Calculated properties

hexagonal ScZn2 intermetallic (space group P6/mmm, hexagonal) by LDA => density of states within about 0.2 eV of the Fermi level 0.708 states/eV per atom, mean Fermi velocity 4.605 10⁵ m/s
thortveitite-type lutetium pyrosilicate by r²SCAN => bulk modulus 158 GPa
orthorhombic magnesium silicon nitride (space group Pna2_1, orthorhombic), +2.4% strain along [100], no Poisson relaxation by HSE06 => calculated band gap 5.3 eV [experiment: unstrained MgSiN2 (Pna21): band gap = 5.6 eV (X-ray emission and absorption)]
trigonal B2C8HgN8 (space group P-3m1, trigonal) by LDA (remark: doubtful) => hole mass (harmonic mean over directions) 5.083 m_e
orthorhombic Ti3Ga5 intermetallic (space group Pmmm, orthorhombic) by LDA => density of states within about 0.2 eV of the Fermi level 0.499 states/eV per atom
BaAuCd3 (space group I4mm) by HSE06 => lowest optical phonon at the zone centre (negative if imaginary) 49.60 cm⁻¹
Ca2MgZn3 (space group R-3m) by r²SCAN => volume 21 Å³ per atom
tetragonal Hf2AgIn intermetallic (space group P4/mmm, tetragonal) by r²SCAN-L => volume 20 Å³ per atom
orthorhombic BaCaLa2O5 (barium calcium lanthanum oxide) (space group Immm, orthorhombic) by PBEsol (remark: doubtful) => hole mass (harmonic mean over directions) 0.957 m_e
hexagonal ordered W0.75Mo0.25C (space group P-6m2, hexagonal) by PBEsol => resistivity at 300 K 10 μΩ cm
rhombohedral Sc4Au3In intermetallic (space group R-3m, rhombohedral), -2% equibiaxial strain in (10-10) by r²SCAN => lowest optical phonon at the zone centre (negative if imaginary) -26.83 cm⁻¹
CuNbO3 (space group C2/m) by PBEsol (remark: without LO-TO splitting) => highest zone-center phonon frequency 877 cm⁻¹
tetragonal OPt4S3 (space group I-42m, tetragonal) by r²SCAN => bulk modulus 153 GPa
HfSeTe (space group P3m1), at 6 GPa by BEEF-vdW => volume 25 Å³ per atom
rhombohedral InGaZnO4 (IGZO) (space group R3m, rhombohedral), -3% [11-20] uniaxial strain by r²SCAN => energy relative to the unstrained cell 5.805 meV/atom, uniaxial stress, positive in tension -5.383 GPa
tetragonal Ta2Se (tantalum selenide) (space group P4/nmm, tetragonal), +2% equibiaxial strain in (001) by HSE06+D3(BJ) => density of states within about 0.2 eV of the Fermi level 0.428 states/eV per atom, energy relative to the unstrained cell 18.78 meV/atom, mean in-plane stress, positive in tension 8.139 GPa
cubic ZrPtCuAl intermetallic (space group F-43m, cubic) by PBEsol => elastic constant C44 37.45 GPa, Drude plasma energy (mean over directions) 2.857 eV, resistivity times mean free path, ρλ (mean over directions) 23.32 10⁻¹⁶ Ω m², Poisson's ratio (Hill average) 0.422, longitudinal speed of sound in a polycrystal 4.540 km/s, transverse speed of sound in a polycrystal 1.671 km/s
tetragonal MoIrPt intermetallic (space group I4mm, tetragonal) by LDA => volume 15 Å³ per atom
rhombohedral AsCdGaSe (space group R3m, rhombohedral) by RPA@r²SCAN => formation energy -0.5 eV per atom
MgSnHg2S4 (space group I-42m) by PBEsol => lowest optical phonon at the zone centre (negative if imaginary) 20.94 cm⁻¹, mean electronic relative permittivity 7.894, long-wavelength refractive index (mean over directions) 2.810
monoclinic ZrScV10 intermetallic (space group C2/m, monoclinic) by PBEsol => lowest optical phonon at the zone centre (negative if imaginary) -112.3 cm⁻¹
monoclinic In4SSe2Te (space group Pm, monoclinic) by LDA => hole mass (harmonic mean over directions) 0.119 m_e
trigonal K3O9SbTa2 (space group P-3m1, trigonal) by PBEsol => shear modulus (Hill average) 124.7 GPa, Young's modulus (Hill average) 306.6 GPa, elastic constant C11 346.5 GPa, elastic constant C12 98.07 GPa, elastic constant C13 121.3 GPa
tetragonal Ti3Pt5 intermetallic (space group P4/mmm, tetragonal) by BEEF-vdW => volume 16 Å³ per atom [experiment: Ti3Pt5 (Ibam): volume = 15.21 Å³/atom (diffraction)]